Simulation summary

At the rev-vdW-DF2 level, 1T-CrTe2 (P-3m1) shows a computed energy gap of 0.00 eV.
According to DFT (LDA), La5Si3 (lanthanum silicide) (P6_3/mcm) has a computed energy gap of 0.00 eV. As measured, La5Si3 (I4/mcm) has a band gap of 0 eV (a metal, no gap).
According to DFT-HSE06, calcite CCaO3 (R-3c) has a computed energy gap of 7.13 eV.
At the DFT-r2SCAN level, Zr18Al18C30Cl (P31m) (no spin) shows a computed energy gap of 0.00 eV.
At the DFT-HSE06 level, Cu2ZnGeTe3S (Cm) shows a computed energy gap of 0.48 eV.
According to G0W0 with spin-orbit coupling, AsGaSe3 (Cmc2_1) has a computed energy gap of 1.60 eV.
At the an optimally tuned hybrid with spin-orbit coupling level, CsAg3Se2 (cesium silver selenide) (C2/m) shows a computed energy gap of 1.19 eV.
According to r2SCAN+rVV10, As4BeGe2Zn (I-42m) has a computed energy gap of 0.10 eV.
According to DFT-HSE06, NaTa3O8 (sodium tantalum oxide) (P2_1/c) has a computed energy gap of 5.20 eV.
At the DFT-r2SCAN level, V12O29 (vanadium oxide) (C2/m) shows a computed energy gap of 0.00 eV.
At the r2SCANh level, YBi3Ta12O36 (yttrium bismuth tantalum oxide) (Cm) shows a computed energy gap of 4.27 eV.
At the r2SCAN+rVV10 level, Sr4Se3S (R-3m) shows a computed energy gap of 2.60 eV.
At the DFT-HSE06 level, Ba2V2O7 (barium vanadium oxide) (P-1) shows a computed energy gap of 5.15 eV. Experimentally, it has a band gap of 3.09 eV (powder, UV-visible absorption edge).
At the DD-r2SCANH with spin-orbit coupling level, MgCdZn2Te4 (magnesium cadmium zinc telluride) (I-42m) shows a computed energy gap of 2.26 eV.
According to DFT-HSE06, Na3GdI6 (P21/c) has a computed energy gap of 3.94 eV.
At the DFT-HSE06 level, pucherite (BiO4V) shows a computed energy gap of 3.92 eV.
At the DD-r2SCANH with spin-orbit coupling level, Cd3SSe4Zn2 (Imm2) shows a computed energy gap of 2.18 eV.
According to DFT-HSE06, AsCa2O12W2Y (I4_1/a) has a computed energy gap of 5.46 eV.
At the HSE06 with spin-orbit coupling level, AgGaTe2 (I-42d) shows a computed energy gap of 0.95 eV. Experiment gives AgGaTe2 (I-42d) a band gap of 1.36 eV.
At the DD-r2SCANH with spin-orbit coupling level, Sr4Ta2O9 (P-3c1) shows a computed energy gap of 7.11 eV. Measurements on Sr4Ta2O9 (cubic) find a band gap of 4.81 eV (powder).
At the DFT-HSE06 level, Na2BaTa2O7 (sodium barium tantalum oxide) (I4/mmm) shows a computed energy gap of 3.56 eV.
According to DFT-HSE06, BeZnSn2As4 (beryllium zinc tin arsenide) (I-4) has a computed energy gap of 1.15 eV.
According to DFT-HSE06, ZnBe2S3 (zinc beryllium sulfide) (Fdd2) has a computed energy gap of 4.09 eV.
At the r2SCANh level, Ag16Cu8P7S32Sb (I-4) shows a computed energy gap of 1.93 eV.